Li3AlGa2O6 (P-31m) by MS-PBEl → V/N 9.0 Å³ per atom
HfRuCoAl (F-43m) by HSE → V/N 14.2 Å³ per atom
Ba$_{2}$BiSbO$_{6}$ (R-3) by HSE → V/N 15.6 Å³ per atom; vs experimental value: volume 15.66 Å³/atom (diffraction)
ScNi$_{5}$ (F-43m), -0.8% biaxial strain in the (111) plane by GGA-PBEsol → V/N 11.8 Å³ per atom; vs experimental value: unstrained ScNi5 (P6/mmm): volume 12.34 Å³/atom (diffraction)
SrZnGa2O5 (C2) by optB88-vdW → V/N 13.1 Å³ per atom
Ca2SnSe2S (Imm2), +1.5% biaxial strain in the (001) plane by GGA-PBEsol → V/N 25.5 Å³ per atom
aluminum niobate (P2/c) by r2SCAN+D3(BJ) → V/N 9.9 Å³ per atom
CdZnTe$_{2}$ (P3m1) by DFT-LDA → V/N 29.4 Å³ per atom